Calculated properties

HSE06 run on chalcopyrite silver aluminum selenide, substitutional Cd on the Ag site (CdAg), on 1 of 10 sublattice sites finished: calculated widest band gap in the vicinity of the Fermi level = 2.075 eV, calculated E_gap (HOMO-LUMO) = 0.000 eV [measured: undoped AgAlSe2 (chalcopyrite, I-42d): band gap = 2.55 eV]
RS-DDH+SOC run on TlIO4 (I41/a), neutral O vacancy, 24-atom cell finished: calculated widest band gap in the vicinity of the Fermi level = 3.704 eV, calculated E_gap (HOMO-LUMO) = 3.704 eV
HSE06 run on CdZn7S7Se (Pm, monoclinic) finished: calculated widest band gap in the vicinity of the Fermi level = 2.462 eV, calculated E_gap (HOMO-LUMO) = 2.462 eV
DD-RSH-CAM run on CdZn3S3Se (P3m1), neutral Zn-on-Cd antisite (next to 4 S), 48-atom cell finished: calculated widest band gap in the vicinity of the Fermi level = 2.264 eV, calculated E_gap (HOMO-LUMO) = 2.264 eV
HSE06 run on Cu2ZnSiSe2Te2 (C2, monoclinic), substitutional As on the Te site (AsTe), on 1 of 12 sublattice sites finished: calculated widest band gap in the vicinity of the Fermi level = 1.247 eV, calculated E_gap (HOMO-LUMO) = 0.000 eV
HISS run on In2Al2PAs3 (P-4m2, tetragonal) finished: calculated widest band gap in the vicinity of the Fermi level = 2.145 eV, calculated E_gap (HOMO-LUMO) = 2.145 eV
SCAN+rVV10 run on Mg3Zn3S2Te4 (Cm, monoclinic) finished: calculated widest band gap in the vicinity of the Fermi level = 1.674 eV, calculated E_gap (HOMO-LUMO) = 1.674 eV
DD-RSH-CAM run on beta-Al2TiO5 (Cmcm), Ni substituting for Al, 25% Ni finished: calculated widest band gap in the vicinity of the Fermi level = 2.343 eV, calculated E_gap (HOMO-LUMO) = 2.343 eV, total spin magnetic moment of the cell = 1 μ_B, maximum site-projected spin moment = 1.295 μ_B
r2SCAN+D3(BJ) run on NaBTiO4 (I-4), In substituting for B, 1 in 5 finished: calculated widest band gap in the vicinity of the Fermi level = 4.305 eV, calculated E_gap (HOMO-LUMO) = 4.305 eV
HSE06 run on SrYCuSe3 (Cmcm, orthorhombic), substitutional Pb on the Cu site (PbCu), on 1 of 6 sublattice sites finished: calculated widest band gap in the vicinity of the Fermi level = 1.528 eV, calculated E_gap (HOMO-LUMO) = 0.000 eV
HSE06+D3 run on AlSCl (P21/m, monoclinic) finished: calculated widest band gap in the vicinity of the Fermi level = 5.170 eV, calculated E_gap (HOMO-LUMO) = 5.170 eV
HSE06 run on digallium pentatelluride (Ga2Te5) (I4/m, tetragonal) finished: calculated widest band gap in the vicinity of the Fermi level = 1.632 eV, calculated E_gap (HOMO-LUMO) = 1.632 eV [measured: Ga2Te5 (I4/m): smallest direct gap = 1.36 eV (film, optical absorption corrected for scattering)]
r²SCAN run on YSc4In3N8 (C2/m, monoclinic) finished: calculated widest band gap in the vicinity of the Fermi level = 1.449 eV, calculated E_gap (HOMO-LUMO) = 1.449 eV
r2SCAN+D3(BJ) run on ilmenite-type zinc metagermanate (R-3, rhombohedral), substitutional Ir on the Zn site (IrZn), on 1 of 8 sublattice sites finished: calculated widest band gap in the vicinity of the Fermi level = 1.495 eV, calculated E_gap (HOMO-LUMO) = 0.000 eV
HSE06 run on Na2LiRhCl6 (R3, rhombohedral), neutral Na monovacancy (VNa) (site 1 of 2), 30-atom simulation cell finished: calculated widest band gap in the vicinity of the Fermi level = 1.731 eV, calculated E_gap (HOMO-LUMO) = 0.520 eV, total spin magnetic moment of the cell = 1 μ_B, maximum site-projected spin moment = 0.700 μ_B
GGA-PBEsol run on HfSn2PtSe8, isolated sheet finished: calculated widest band gap in the vicinity of the Fermi level = 0.728 eV, calculated E_gap (HOMO-LUMO) = 0.728 eV
HSE06 run on orthorhombic BeSiN2 (Pna21) finished: calculated widest band gap in the vicinity of the Fermi level = 6.518 eV, calculated E_gap (HOMO-LUMO) = 6.518 eV
GGA-PBEsol run on AgInSnTe4 (I-4, tetragonal), substitutional Cl on the Te site (ClTe), on 1 of 20 sublattice sites finished: calculated widest band gap in the vicinity of the Fermi level = 0.410 eV, calculated E_gap (HOMO-LUMO) = 0.000 eV
HSEsol run on SrWF5 (C2/c, monoclinic), substitutional Mo on the W site (MoW), on 1 of 4 sublattice sites (remark: doubtful: a hybrid seldom loses a moment, so this one has probably kept a false state from its start) finished: calculated widest band gap in the vicinity of the Fermi level = 2.897 eV, calculated E_gap (HOMO-LUMO) = 2.897 eV, total spin magnetic moment of the cell = 0.000 μ_B, maximum site-projected spin moment = 2.595 μ_B
HSE06 run on Cd5ZnTe6 (I222, orthorhombic) finished: calculated widest band gap in the vicinity of the Fermi level = 1.030 eV, calculated E_gap (HOMO-LUMO) = 1.030 eV
HSE06 run on CdHgZn2Te4 (Pm), Bi substituting for Te (next to 2 Cd, 1 Hg and 1 Zn), 1 in 16 finished: calculated widest band gap in the vicinity of the Fermi level = 0.818 eV, calculated E_gap (HOMO-LUMO) = 0.000 eV
HSE06 run on K2NaRhF6 (Fm-3m) finished: calculated widest band gap in the vicinity of the Fermi level = 4.573 eV, calculated E_gap (HOMO-LUMO) = 4.573 eV
HSE06 run on CdZn3S2Se2 (P-4m2) finished: calculated widest band gap in the vicinity of the Fermi level = 2.402 eV, calculated E_gap (HOMO-LUMO) = 2.402 eV
DD-r2SCANH run on Zn3In2Se6 (R3, rhombohedral), substitutional S on the Se site (SSe) (site 1 of 4), on 1 of 18 sublattice sites finished: calculated widest band gap in the vicinity of the Fermi level = 2.105 eV, calculated E_gap (HOMO-LUMO) = 2.105 eV
r2SCANh run on TlGeVCl6 (P312, trigonal), neutral vanadium interstitial, 27-atom simulation cell finished: calculated widest band gap in the vicinity of the Fermi level = 2.021 eV, calculated E_gap (HOMO-LUMO) = 0.229 eV, total spin magnetic moment of the cell = 11 μ_B, maximum site-projected spin moment = 2.516 μ_B
HSE06@PBE run on LiF (Fm-3m) finished: calculated widest band gap in the vicinity of the Fermi level = 11.64 eV, calculated E_gap (HOMO-LUMO) = 11.64 eV [measured: band gap = 13.6 eV (direct)]
HSE06 run on Mo2SSe2Te, substitutional Cl on the S site (ClS) in a sheet, on 1 of 6 sublattice sites finished: calculated widest band gap in the vicinity of the Fermi level = 1.540 eV, calculated E_gap (HOMO-LUMO) = 0.000 eV
HSE06 run on ilmenite-type CuVO3 (R-3, rhombohedral), substitutional Y on the vanadium site (Y(V)), on 1 of 8 sublattice sites (remark: doubtful) finished: calculated widest band gap in the vicinity of the Fermi level = 0.410 eV
r2SCAN+D3(BJ) run on MgHg2ZnTe4 (R3m, rhombohedral) finished: calculated widest band gap in the vicinity of the Fermi level = 0.383 eV, calculated E_gap (HOMO-LUMO) = 0.383 eV
r2SCAN+D3(BJ) run on WMo3S3Se5 (Pm), Te substituting for Se (site 4 of 5), 1 in 10 finished: calculated widest band gap in the vicinity of the Fermi level = 0.893 eV, calculated E_gap (HOMO-LUMO) = 0.893 eV
HISS run on wurtz-stannite copper zinc silicon sulfide, substitutional I on the S site (IS) (site 2 of 3), on 1 of 16 sublattice sites finished: calculated widest band gap in the vicinity of the Fermi level = 1.533 eV, calculated E_gap (HOMO-LUMO) = 1.306 eV, total spin magnetic moment of the cell = 1 μ_B, maximum site-projected spin moment = 0.265 μ_B [measured: undoped Cu2ZnSiS4 (orthorhombic, wurtzite-derived, Pmn21): band gap = 3.25 eV]
DD-RSH-CAM run on cubic perovskite strontium titanate finished: calculated widest band gap in the vicinity of the Fermi level = 4.418 eV, calculated E_gap (HOMO-LUMO) = 4.418 eV [measured: band gap = 3.2 eV (cubic perovskite)]